CH9Cl2N5 (P21/c): theory against experiment

Volume: calculated: r²SCAN+rVV10 9.69 Å³/atom | experiment: 9.72 Å³/atom (293 K, diffraction)